| formula | space group | case | functional | remark | net magnetic moment μ [μB/atom] | experimental value |
|---|---|---|---|---|---|---|
| Ba4CrCuF12 | C2/m | - | hybrid DFT (HSE06) | - | 0.17 | - |
| CoNi3B2 | #42 | - | DFT-PBEsol | - | 0.13 | - |
| inverse Heusler Fe2CoSi | #216 | - | r²SCAN+rVV10 | - | 1.30 | saturation moment per atom 1.22 μB (polycrystal, 5 K, SQUID magnetometry at 5 T) |
| MnRh2Al | #225 | (110) face, 8.4 Å thick film | r²SCAN+rVV10 | - | 1.20 | - |
| KGeVCl6 | P312 | (11-20) surface, 9.8 Å film | DFT (r2SCAN) | - | 0.22 | - |
| CoNi2 | - | (0001) film, ~12 Å thick ({111} of the parent cubic lattice), outermost Ni replaced by Cu | PBEsol+SOC | - | 0.74 | - |
| Pt2Ni5 | #12 | (001) face, 11.3 Å thick film | hybrid DFT (HSE06) | doubtful: the cells may be in different spin or electronic states, so their differences needn't come from the stated change | 0.83 | - |
| FePd2Cu | #139 | (100) face, 5.8 Å thick film | DFT (r2SCAN) | - | 1.01 | - |
| MnNi5 | #189 | - | DFT (r2SCAN) | - | 1.17 | - |
| BaMnFeAs2 | #119 | (100) face, 3.9 Å thick film | hybrid DFT (HSE06) | - | 1.40 | - |
| LaCoPdP2 | - | (110) film, ~8 Å thick ({100} of the parent tetragonal lattice), outermost Co replaced by Fe | DFT (r2SCAN) | - | 0.27 | - |
| YMn2Ga4 | #139 | (101) face, 4.0 Å thick film | r²SCAN+rVV10 | - | 1.14 | - |
| MoCo2 | - | (001) film, about 8 Å thick ({0001} on the underlying hexagonal axes) | DFT (r2SCAN) | - | 0.65 | - |
| CrBr2 (chromium dibromide) | #136 | (001) face, 3.7 Å thick film | vdW-DF2 | - | 1.33 | - |
| CoPt4Ni4 | #139 | - | r²SCAN+rVV10 | - | 0.76 | - |
| PuOF | P4/nmm | (100) surface, 7.8 Å film | r²SCAN+SOC | - | 1.62 | - |
| BiMnSe3 | P21/m | (010) surface, 5.5 Å film | DFT (r2SCAN) | - | 0.67 | - |
| MoMnIrSi | #216 | (110) face, 8.4 Å thick film | vdW-DF | doubtful | 0.57 | - |
| Hf2MnIr | #123 | (110) face, 6.7 Å thick film | DFT (r2SCAN) | - | 0.67 | - |
| Ti6NiAs2 | - | (10-10) film, thickness ≈ 12 Å, indices referred to the ordered cell, Zr substituted for the outermost Ti | DFT-PBEsol | - | 0.13 | - |
| YbCr2Si2 | I4/mmm | (100) surface, 7.4 Å film | DFT (r2SCAN) | 4f moments left out | 1.36 | - |
| Ti2Pt2In | - | (100) film, thickness ≈ 7 Å, indices referred to the ordered cell, Cu substituted for the outermost Pt | hybrid DFT (HSE06) | - | 0.23 | - |
| IrCoGe2 | Fm-3m | (110) surface, 4.2 Å film | DFT-PBEsol | - | 0.00 | - |
| ScFeCo2Sb2 | #31 | - | DFT-PBEsol | - | 0.50 | - |
| Rh3Ni4 | - | (001) film, ~12 Å thick ({100} of the parent cubic lattice), outermost Rh replaced by Ir | DFT-PBEsol | doubtful | 0.34 | - |
| Ca2CuFeO3S | #129 | (100) face, 9.4 Å thick film | DFT-PBEsol | - | 0.51 | - |
| Al3VO6 | #8 | - | DFT (r2SCAN) | - | 0.20 | - |
| MgSc2MnO6 | R-3 | (11-20) surface, 5.3 Å film | DFT-PBEsol | - | 0.30 | - |
| IrCo5 | #8 | - | DFT (r2SCAN) | - | 1.53 | - |
| FeSO4 (ferrous sulphate) | #31 | - | DFT (r2SCAN) | not the ground state | 0.67 | - |
| Co3Ni3Cu10 | #65 | - | DFT (r2SCAN) | - | 0.44 | - |
| OsAl | - | (110) film, around 11 angstroms thick, outermost osmium swapped out for iron | DFT (r2SCAN) | - | 0.53 | - |